orthorhombic Te2SeO7 (Pmn2_1, no. 31)
functional: r²SCAN+D4
minimum optical phonon frequency at q = 0: 49 cm⁻¹
highest zone-centre vibrational frequency including the LO shift: 937 cm⁻¹
out-of-plane ε0: 11.91

Tl4ZrTi2O8 (C2/m)
functional: r²SCANh
cell volume per atom: 19.2 Å³ per atom

TlCa2I5 (Cmcm)
functional: HSE06
heat of formation: -1.53 eV/atom

hexagonal NaBaBi (P-62m, no. 189)
functional: r²SCAN+rVV10
B0: 27 GPa

orthorhombic Ti4AlSiN2 (Pmmn, no. 59), pair: Al Si
functional: a learned potential, in random cells that it relaxed and DFT didn't
ordering energy from a machine-learning potential, with cells relaxed by the potential rather than by DFT: 1 meV/atom

trigonal Al2Rh4O9 (P-3c1, no. 165)
functional: HSE06
heat of formation: -1.60 eV/atom

Ba4RuO6 (R-3c)
functional: r²SCAN
crystallographic density Dx: 6.47 g/cm^3
ΔE vs. competing phases: 2 meV/atom
E_coh: 5.33 eV/atom

tetragonal ScVIr2Sb2 (I-42d, no. 122)
functional: r²SCAN
magnetic moment: 0.00 μ_B/atom

orthorhombic Be5CO5(100) slab (Pmn2_1, no. 31)
functional: r²SCAN
E_surf: 2.12 J m-2

hexagonal Ti2Mo2CN3 (P6_3/mmc, no. 194)
functional: r²SCAN
modulus of elasticity in shear: 211 GPa
Young's modulus: 521 GPa

monoclinic Cd2In6Sn2AsP9(401) slab (C2, no. 5)
functional: r²SCAN+rVV10
E_surf: 0.88 J m-2

Ag2SiTe3 (Cc)
functional: r²SCAN+rVV10
crystallographic density Dx: 6.16 g/cm^3
ΔE vs. competing phases: 4 meV/atom
E_coh: 3.19 eV/atom

tetragonal Mn4Al3Si5 (P4mm, no. 99)
functional: r²SCAN
cell volume per atom: 11.8 Å³ per atom

monoclinic LaInBiSb(11-2) slab (P2_1/m, no. 11)
functional: r²SCAN+rVV10
E_surf: 0.70 J m-2

triclinic BaSr2CaSnSeS4 (P1, no. 1)
functional: r²SCAN+rVV10
B0: 45 GPa

tetragonal Ag2MgSnTe4 (I-42m, no. 121)
functional: HSE06
computed VBM–CBM gap: 0.82 eV

orthorhombic BaLu2ZnO5 (Pnma, no. 62)
functional: r²SCAN
magnetic moment: 0.00 μ_B/atom

tetragonal LaYBeSiO6 (P4/nmm, no. 129)
functional: HSE06
heat of formation: -3.12 eV/atom

β-cristobalite-type germania (I-42d, no. 122), temperature: 300
functional: HSE06
HSE06 BTE lattice thermal conductivity κL in the best-conducting direction at 300 K: 11.30 W/(m K)
directionally averaged lattice thermal conductivity κL of the isotopically pure crystal at 300 K from the HSE06 phonon BTE: 10.32 W/(m K)
four-phonon scattering fraction for heat-carrying phonons at 300 K (BTE, HSE06): 42.9 %
cutoff MFP giving half of the total lattice thermal conductivity at 300 K by the BTE with the HSE06 hybrid functional: 21.8 nm
lattice contribution to the a-axis thermal conductivity at 300 K (HSE06 + BTE): 11.30 W/(m K)
lattice thermal conductivity κb at 300 K from HSE06 BTE calculations: 11.30 W/(m K)
experimental value: GeO2 (P42/mnm): thermal conductivity 52.9 W/(m K) (film, 1100 nm, along c, 300 K, time-domain thermoreflectance)

orthorhombic PoSe3 (Cmcm, no. 63)
functional: optB86b-vdW
crystallographic density Dx: 6.59 g/cm^3
ΔE vs. competing phases: 88 meV/atom
electronic density of states at the Fermi level N(EF): 0.04 per eV per atom

monoclinic Pd3SnO8 (P2_1/c, no. 14)
functional: r²SCAN
ΔE vs. competing phases: 21 meV/atom

barium tungstate-II, temperature: 300
functional: Boltzmann equation in the hybrid HSE06
orientationally averaged κph at T = 300 K from the BTE with HSE06 force constants: 1.04 W/(m K)
lattice contribution to the thermal conductivity at 300 K, minimized over direction (Boltzmann equation, HSE06 hybrid functional): 0.68 W/(m K)
κL,max/κL,min at 300 K (HSE06, BTE): 1.83
phonon ⟨Γ/ω⟩ at 300 K (HSE06, BTE): 3.23 %
fractional contribution of the wave-like channel to κph at T = 300 K (BTE, HSE06 force constants): 35.60 %
experimental value: BaWO4 (tetragonal, I41/a): thermal conductivity 3 W/(m K)

orthorhombic KNaGa2Sb8 (Pmn2_1, no. 31), temperature: 600, bands: hse06, carriers: electrons, doping: 19
functional: perturbation theory (r²SCAN)
high-frequency dielectric constant used as input to AMSET: 13.1

hexagonal TaNbMoB6 (P-6m2, no. 187)
functional: r²SCAN
cell volume per atom: 9.1 Å³ per atom